DFT results

Compound, Symmetry, observed, Theory, Mean atomic volume [A^3/atom]
Nowotny–Juza LiMgAs, -, -, r²SCAN, 19.6
monoclinic Na5AuBr3Cl, "Cm, no. 8", -, PET-MAD-S 1.6 (machine-learned potential), 25.4
WTi2VC4, R3m, -, PBEsol, 9.7
orthorhombic NaCuS, "Cmcm, no. 63", -, HSE06, 18.0
monoclinic Sc6Te3SeS2, "C2/m, no. 12", -, PET-OMat-S (machine-learned potential), 22.0
monoclinic Co4Si3Ge, "Cm, no. 8", -, r²SCAN, 11.9
tetragonal CsKCa2Bi2, "P4mm, no. 99", -, LDA, 39.8
rhombohedral Pd3Pt3Pb14, "R3m, no. 160", -, PBEsol, 24.6
tetragonal Pb4SSe2Te, "P4/mmm, no. 123", -, PBEsol, 29.1
Na3BiO4, I4/mmm, Na3BiO4 (P2/c): volume 13.08 Å³/atom (diffraction), r²SCAN, 12.8
Sr4MgLa, Amm2, -, PBEsol, 42.5
orthorhombic Cd3Zn2SeTe4, "Imm2, no. 44", -, PBEsol, 30.3
tetragonal NaGaSe2, "I-42d, no. 122", -, r2SCANh, 26.2
monoclinic Hf4Ti8Bi3Sb, "Cm, no. 8", -, PBEsol, 19.7
tetragonal Y4In3GaAl8, "I4/mmm, no. 139", -, r²SCAN, 20.4
monoclinic FePt2Pd2Ni3, "P2/m, no. 10", -, MACE-MPA-0 (machine-learned potential), 13.7
orthorhombic CoRuPt2Ni3, "Imm2, no. 44", -, r²SCAN, 12.6
tetragonal Ta3Nb5, "P4/mmm, no. 123", -, MACE-MPA-0 (machine-learned potential), 18.3
orthorhombic K2Li2TiSe4, "C222, no. 21", -, HSE06, 27.5
Cs2MnF2Cl4, I4/mmm, -, PET-OMat-S (machine-learned potential), 29.8
Y4InS3, I4/mmm, -, HSE06, 23.3
monoclinic W3Se5Te, "Cm, no. 8", -, PET-OMat-S+D3(BJ) (machine-learned potential), 20.9
tetragonal RhPd5, "P4/mmm, no. 123", -, r²SCAN, 14.7
CaHOF, Pmn21, -, PBEsol, 11.9